DFT results

SevenNet-0 (machine-learned potential) predicts that Li3VSSe3 (R3m) (remark: without LO-TO splitting) has a top optical phonon of 451 cm-1.
PET-OMat-S (machine-learned potential) gives Sn2Pb5Si (Pmm2, no. 25) (remark: without LO-TO splitting) a top optical phonon of 270 cm-1.
EAM (force field) gives FeCoNi (Pnma, no. 62) (remark: without LO-TO splitting) a top optical phonon of 300 cm-1.
SevenNet-0 (machine-learned potential) predicts that Mg4ZrAg5 (P4/mmm, no. 123) (remark: without LO-TO splitting) has a top optical phonon of 201 cm-1.
SevenNet-0 (machine-learned potential) gives Li3AsO4 (P-43n, no. 218) (remark: without LO-TO splitting) a top optical phonon of 799 cm-1. As measured, Li3AsO4 (Pnma) has a highest zone-centre phonon of 888 cm⁻¹ (powder, infrared absorption).
MACE-MPA-0 (machine-learned potential) predicts that Ir5Ag (P4/mmm, no. 123) (remark: without LO-TO splitting) has a top optical phonon of 165 cm-1.
PBEsol predicts that rock-salt RbF (Fm-3m) (+2% uniaxial strain along [110], other dimensions held) (remark: without LO-TO splitting) has a top optical phonon of 148 cm-1. Experiment gives unstrained RbF (Fm-3m) a highest zone-centre phonon of 156 cm⁻¹ (far-infrared reflection).
MACE-MPA-0 (machine-learned potential) predicts that AuCu2Al (P4/mmm, no. 123) (remark: without LO-TO splitting) has a top optical phonon of 247 cm-1.
r²SCAN predicts that hcp Cu (P63/mmc) (+3% biaxial strain in the (0001) plane) (remark: without LO-TO splitting) has a top optical phonon of 255 cm-1.
rev-vdW-DF2 gives HgF (I4/mmm, no. 139) (under 1.5 GPa) (remark: without LO-TO splitting) a top optical phonon of 328 cm-1.
PET-OMat-S (machine-learned potential) gives AlB2-type VB2 (P6/mmm, no. 191) (remark: without LO-TO splitting) a top optical phonon of 911 cm-1.
r²SCAN gives Fe3IrN (Pm-3m, no. 221) (remark: doubtful; without LO-TO splitting) a top optical phonon of 688 cm-1.
EAM (force field) predicts that Pt3Ag5 (R-3m, no. 166) (remark: without LO-TO splitting) has a top optical phonon of 223 cm-1.
SevenNet-l3i5+D3(BJ) (machine-learned potential) gives C2H3AuClN (P21/m, no. 11) (under 1 GPa) (remark: without LO-TO splitting) a top optical phonon of 3020 cm-1.
GFN1-xTB (tight binding) predicts that Pb3HgTe4 (R-3m) (remark: without LO-TO splitting) has a top optical phonon of 174 cm-1.
PET-OMat-S (machine-learned potential) gives K2PbCl4 (C2/m, no. 12) (remark: without LO-TO splitting) a top optical phonon of 210 cm-1.